Simulation summary

With EAM (force field), we obtain for AuCuPd (P2/c) (2 + 2 superlattice) an atomic volume of 14.7 Å3/atom. Calculations on FeB (Pnma) with DFT (PBEsol) yield an atomic volume of 7.7 Å3/atom. In the lab, it shows a volume of 8.23 Å³/atom (300 K, diffraction). With DFT (PBEsol), we obtain for a nanosheet of C (bilayer, parallel stacking, C over C) (remark: doubtful) an E_vac − E_F of 4.32 eV. Calculations on ZnSiO₃ (C2/m, monoclinic) with DFT (PBE) yield an atomic volume of 9.8 Å3/atom. As measured, ZnSiO3 (C2/c) has a volume of 11.05 Å³/atom (diffraction). Calculations on a nanosheet of PtSe₂ (two stacked monolayers, same orientation, selenium above deeper-lying selenium) with DFT-LDA yield an E_vac − E_CBM of 4.80 eV. Calculations on a sheet of TaSTe (two layers, turned 180°, S over Te) with r2SCAN meta-GGA yield a density of states within about 0.2 eV of the Fermi energy of 0.716 states/eV per atom. With DFT (PBEsol), we obtain for PtAu (Cmmm, orthorhombic) (periodic 3/3 multilayer) a mean Pt–neighbor distance (10 nearest neighbors) of 2.761 Å. With PBE+D3, we obtain for a sheet of InSe (two layers, turned 180°, Se over Se) an ionization potential of 5.74 eV.